DFT results

| Compound | Space group | Case | observed | Functional | Remark | Result |
|---|---|---|---|---|---|---|
| monoclinic Li<sub>4</sub>H<sub>3</sub>O<sub>3</sub>I | P2<sub>1</sub>/m, #11 | on the lattice of Li4H3O3Br | - | DFT-PBE | - | static dielectric constant ε<sub>0</sub> 5 |
| monoclinic ordered Ge<sub>0.25</sub>Sn<sub>0.75</sub>O | Cm, #8 | - | - | rev-vdW-DF2 | - | ρ<sub>calc</sub> 5.975 g/cm³; mean distance to the closest neighbouring atom 2.073 Å; lattice parameter a 4.962 Å; cell parameter along the b axis 4.682 Å; unit-cell parameter c 11.80 Å; lattice angle β of the conventional cell 92.34 ° |
| hexagonal ordered Na<sub>0.5</sub>Li<sub>0.5</sub>Se | P6<sub>3</sub>/mmc, #194 | - | - | PBE+D4 | - | directionally averaged hole effective mass (harmonic mean) 0.652 m₀ |
| cubic perovskite YAlO<sub>3</sub> | - | - | - | DFT-PBEsol | - | directionally averaged hole effective mass (harmonic mean) 0.725 m₀; modulus of rigidity (Hill average) 148.2 GPa; Young's modulus (Voigt–Reuss–Hill average) 362.0 GPa; energy relative to the R-3c phase 102.4 meV/atom; ν<sub>VRH</sub> 0.221 |
| trigonal ordered In<sub>0.5</sub>Ga<sub>0.5</sub>AlS<sub>3</sub> | P-3m1, #164 | - | - | HSE06@PBE | - | computed lowest direct bandgap 1.954 eV |
| Zr2Fe | I4/mcm | - | - | DFT (LDA) | - | DOS within ~0.2 eV of E<sub>F</sub> 1.007 states/eV per atom |
| Sb<sub>2</sub>SeTe<sub>2</sub> | - | freestanding sheet, -1.5% uniaxial strain along a shortest lattice vector | - | PBE0@PBE | doubtful | electron affinity 3.7 eV |
| orthorhombic FeCoPt | Imm2, #44 | +2% uniaxial strain along [010] | - | LAK | - | computed E<sub>g</sub> 0.0 eV |
| Pb4S3Se | R-3m | -4.5% biaxial strain in the (0001) plane, other dimensions held | - | DFT-PBEsol | - | strain-induced change in total energy 47.17 meV/atom; average in-plane stress (tensile positive) -6.991 GPa |
| tetragonal ordered Ba<sub>0.5</sub>Ca<sub>0.5</sub>SnO<sub>3</sub> | P4/mmm, #123 | - | - | PBE+U | - | conduction-band effective mass 0.14 m₀ |
| tetragonal Mo<sub>3</sub>Co | P4/mmm, #123 | - | - | vdW-DF-C09 | - | volume 14 Å³ per atom |
| Hf4ZrW3C8 | Cm | - | - | DFT-PBE | doubtful: it includes the strain energy of another functional's geometry | formation energy from the elements -0.6 eV per atom |
| monoclinic Mg<sub>3</sub>Zn<sub>3</sub>SSe<sub>5</sub> | Cm, #8 | +2.25% biaxial strain in the (001) plane | - | PET-OMAD-S (machine-learned potential) | - | strain-induced change in total energy 7.194 meV/atom; average in-plane stress (tensile positive) 2.094 GPa |
| tetragonal Ag<sub>2</sub>PdPbO<sub>4</sub> | I-4m2, #119 | at 4.5 GPa | - | DFT-PBE | - | volume 14 Å³ per atom |
| hexagonal FeS | P6<sub>3</sub>/mmc, #194 | - | a = 3.43, c = 5.68 Å (diffraction); FeS (hexagonal): density 4.74 g/cm³ (298 K) | DFT-PBE | - | lattice parameter a 3.333 Å; unit-cell parameter c 5.098 Å; ρ<sub>calc</sub> 5.953 g/cm³; mean distance to the closest neighbouring atom 2.308 Å |
| trigonal Pt<sub>2</sub>Pd<sub>3</sub>Ge<sub>2</sub>V<sub>3</sub> | P3m1, #156 | - | - | DFT-PBEsol | - | formation energy from the elements 0.0 eV per atom |